{"compound": "MgCu2-type ZrFe2", "method": "r2SCAN meta-GGA", "maximum local moment m_max [Bohr magnetons]": 2.51, "μ_0M_s [T]": 0.93, "magnitude of the spin polarization at the Fermi level [%]": 11, "min(E_non-FM) − EFM [meV per magnetic atom]": 151, "lab value": "ordered moment 1.56 μB (MgCu2 type, for Fe), saturation moment per atom 1.07 μB (C15)"}
{"compound": "Ba2Eu2Cu2Ti2O11", "space_group": "P4/mmm", "method": "r2SCAN meta-GGA", "remark": "the magnetic order is undecided", "magnetization M [μ_B/atom]": 0.62}
{"compound": "lithium thallium magnesium telluride LiTlMgTe2", "space_group": "I-4m2", "method": "HSE06 hybrid DFT", "calculated bandgap [eV]": 2.20}
{"compound": "rock-salt SnSe", "space_group": "Fm-3m", "method": "HSE06 hybrid DFT", "mass per unit volume [g/cm3]": 6.06, "formation energy ΔEcp relative to the most competing phases [meV/atom]": 40, "lab value": "SnSe (Pnma): density 6.179 g/cm³"}
{"compound": "Na2Hg(OH)2", "space_group": "I4/mmm", "method": "r2SCAN+rVV10", "E_f [eV atom⁻¹]": -1.19}
{"compound": "NbVO3(OH)", "space_group": "Cc", "method": "r2SCAN+rVV10", "E_f [eV atom⁻¹]": -2.41}
{"compound": "RbCdBr3", "space_group": "P4/mbm", "method": "r2SCAN meta-GGA", "magnetization M [μ_B/atom]": 0.00}
{"compound": "AgAuSe", "space_group": "Imma", "method": "HSE06 hybrid DFT", "calculated bandgap [eV]": 3.34}
{"compound": "CsMn2AsPo", "space_group": "C2/m", "method": "r2SCAN+rVV10", "atomic volume [Å³ per atom]": 29.6}
{"compound": "Pd2HfIn", "space_group": "Fm-3m", "method": "r2SCAN meta-GGA", "compression modulus [GPa]": 160}
{"compound": "orthorhombic samarium monoaluminate", "method": "HSE06 hybrid DFT", "remark": "4f levels left out", "calculated smallest direct band-gap energy Eg,dir [eV]": 6.37}
{"compound": "gold vanadium fluoride AuVF7", "space_group": "Cm", "method": "r2SCAN+U", "magnetization M [μ_B/atom]": 0.00}
{"compound": "Lu-Mn-Ni-Cu compound LuMnNi3Cu", "space_group": "R3m", "method": "r2SCAN meta-GGA", "atomic volume [Å³ per atom]": 13.4}
{"compound": "RbLaGeS4", "space_group": "P2_1", "method": "HSE06 hybrid DFT", "calculated smallest direct band-gap energy Eg,dir [eV]": 3.56}
{"compound": "cesium mercury phosphide CsHgP", "space_group": "P6_3/mmc", "method": "r2SCAN+rVV10", "E_f [eV atom⁻¹]": -0.39}
{"compound": "NbSeCl3", "space_group": "P2/c", "method": "GGA-PBE", "E_f [eV atom⁻¹]": -1.18}
{"compound": "CuCdPS4", "space_group": "Pna2_1", "method": "HSE06 hybrid DFT", "calculated bandgap [eV]": 2.71}
{"compound": "Mn2Co5Sb", "space_group": "R-3m", "method": "r2SCAN meta-GGA", "mass per unit volume [g/cm3]": 8.72, "crystal binding energy relative to isolated atoms [eV atom⁻¹]": 4.18, "density of states at the Fermi energy [per eV per atom]": 0.457}
{"compound": "Lu2YPt2", "space_group": "P21/m", "method": "r2SCAN meta-GGA", "magnetization M [μ_B/atom]": 0.00}
{"compound": "lithium gold oxide Li3AuO2", "space_group": "Ibam", "method": "HSE06+D3", "atomic volume [Å³ per atom]": 9.9}
{"compound": "silicon diarsenide (SiAs2)", "space_group": "P3", "method": "r2SCAN+rVV10", "atomic volume [Å³ per atom]": 22.5, "lab value": "SiAs2 (Pa-3): volume 18.21 Å³/atom (diffraction)"}
{"compound": "selenious anhydride (SeO2)", "space_group": "Ibam", "method": "r2SCAN+rVV10", "elastic shear modulus [GPa]": 12, "Young's modulus [GPa]": 31}
{"compound": "LiClO4·H2O", "space_group": "P1", "method": "G0W0 with the Bethe-Salpeter equation (from r2SCAN)", "lowest G₀W₀-BSE excitation energy at Q = 0 [eV]": 8.14, "calculated binding energy of the exciton associated with the optical gap [eV]": 2.28}
{"compound": "lithium titanium vanadium oxide Li2TiVO4", "space_group": "Imma", "method": "r2SCAN+U", "E_f [eV atom⁻¹]": -2.69}
{"compound": "barium scandium uranium oxide Ba2ScUO6", "space_group": "Fm-3m", "method": "r2SCAN+U", "remark": "the magnetic order is undecided", "magnetization M [μ_B/atom]": 0.00}
{"compound": "Y-Au-Cd compound YAu6Cd", "space_group": "P4/mmm", "method": "GGA-PBE", "mass per unit volume [g/cm3]": 14.74, "crystal binding energy relative to isolated atoms [eV atom⁻¹]": 3.29, "density of states at the Fermi energy [per eV per atom]": 0.41}
{"compound": "H2Si3O5", "space_group": "I-4", "method": "GGA-PBE", "magnetization M [μ_B/atom]": 0.00}
{"compound": "sodium lanthanum ruthenium hydride NaLaRuH6", "space_group": "F-43m", "method": "r2SCAN meta-GGA", "E_f [eV atom⁻¹]": -0.60}
{"compound": "LuCmO3", "space_group": "R3c", "method": "HSE06 hybrid DFT", "calculated bandgap [eV]": 4.83}
{"compound": "thallium platinum iodide Tl2PtI4", "space_group": "P4/mmm", "method": "HSE06 hybrid DFT", "calculated smallest direct band-gap energy Eg,dir [eV]": 2.11}
{"compound": "RaS·2H2O", "space_group": "P4mm", "method": "r2SCAN+rVV10", "magnetization M [μ_B/atom]": 0.00}
{"compound": "Mn-Fe-Ru-Ga compound MnFe4Ru7Ga4", "space_group": "P-43m", "method": "r2SCAN meta-GGA", "mass per unit volume [g/cm3]": 9.89, "formation energy ΔEcp relative to the most competing phases [meV/atom]": 14, "crystal binding energy relative to isolated atoms [eV atom⁻¹]": 5.06, "density of states at the Fermi energy [per eV per atom]": 0.52}